Calculated properties

HSE06 hybrid DFT gives SnCs₂Cl₂I₂ [#139] (+1.6% biaxial strain in the (100) plane, other dimensions held) a calculated lowest direct bandgap of 2.214 eV, a strain energy of 2.097 meV per atom and an avg. in-plane stress (+ = tension) of 0.450 GPa. When unstrained SnCs2Cl2I2 (I4/mmm) is measured, the optical gap is 2.62 eV (powder, diffuse reflectance). PET-OMAD-S (machine-learned potential) predicts that ordered Ge₀.₃₇₅Si₀.₆₂₅ [#160] (-1.6% uniaxial strain along [0001]) has a cell volume per atom of 21 A^3/atom. PET-OMat-S (machine-learned potential) gives Bi₂Ni [#12] (+0.8% uniaxial strain along [001]) a minimum optical phonon frequency ω_min at the Γ point (imaginary modes negative) of 57.04 cm⁻¹. DFT-LDA gives Sr₃SSe₂ [#71] a cell volume per atom of 28 A^3/atom. HSE06 hybrid DFT predicts that Sn₂Zn₂As₃Sb [#5] has a calculated band gap of 0.4 eV. SCAN predicts that Mo₂VB₂ [#127] has a DOS within ~0.2 eV of EF of 0.437 states/eV per atom. HSEsol gives SnTa₄C₂P [#187] a minimum optical phonon frequency ω_min at the Γ point (imaginary modes negative) of 78.48 cm⁻¹. r2SCAN meta-GGA gives Al₅In₂As₄P₃ [#160] (+1% biaxial strain in the (0001) plane) an a of 4.076 angstrom, a c of 69.06 angstrom, a ρ_calc of 3.796 g cm⁻³, a mean distance to the closest neighbouring atom of 2.453 angstrom, a shortest bond length from In to its first coordination sphere of 2.525 angstrom and a maximum distance from In to its first-shell neighbors of 2.570 angstrom. TPSS gives Au₂GeTe₃ [#44] (remark: doubtful: it includes the strain energy of another functional's geometry) a formation energy of 0.1 eV/atom. DFT (PBEsol) predicts that EuPdGe3 [I4mm] (on the lattice of EuNiGe3) has a minimum optical phonon frequency ω_min at the Γ point (imaginary modes negative) of 91.54 cm⁻¹. RPA@r²SCAN predicts that Ni₃ZrB [#221] has a formation energy of -0.3 eV/atom. HSE06 hybrid DFT gives BaSbO₃ [#12] a calculated lowest direct bandgap of 2.812 eV. In the lab, BaSbO3 (breathing-distorted cubic perovskite, Fm-3m) shows a smallest direct gap of 2.54 eV (powder, 300 K, diffuse reflectance spectroscopy). TM gives MoV₂ [#164] a calculated band gap of 0.0 eV. r²SCAN+rVV10 predicts that Fe₅V₃ [#155] (remark: doubtful) has a net magnetization of 0.8 μ_B/atom. LDA+SOC gives CsCuC2 [P4/mmm] (on the lattice of RbCuC2) a minimum optical phonon frequency ω_min at the Γ point (imaginary modes negative) of -33.25 cm⁻¹. HSE06 hybrid DFT gives In₂Ga₃AsBi₄ [#160] (on the lattice of In2Al3AsBi4) a calculated band gap of 0.0 eV. HSE12 predicts that NiFe₂Si [#44] has a calculated band gap of 0.0 eV. MACE-MPA-0 (machine-learned potential) predicts that TiPdPtGa [F-43m] has a cell volume per atom of 15 A^3/atom. MACE-MPA-0 (machine-learned potential) gives LaTaSbO [P4/nmm] a stiffness matrix element C44 of 63.73 GPa, a ν_VRH of 0.304, a longitudinal acoustic velocity (polycrystalline average) of 4.313 km s⁻¹, a vt (polycrystal) of 2.287 km s⁻¹ and a θD^el of 275.4 K. HISS gives B₅Bi₂As₂Sb [#160] a conduction-band effective mass of 0.29 m_0. DFT (PBEsol) gives Sn₂Ag₂CaBa [#44] (-2.25% biaxial strain in the (100) plane, other dimensions held) (remark: without LO-TO splitting) a highest optical phonon frequency at Γ of 168 cm⁻¹. SevenNet-0 (machine-learned potential) predicts that K4SeSO6 [P3m1] has a cell volume per atom of 20 A^3/atom. DFT-LDA predicts that AlMoTi [#194] has a DOS within ~0.2 eV of EF of 0.567 states/eV per atom. PBEsol0 gives AlGa₃NP₃ [#25] a calculated band gap of 2.2 eV.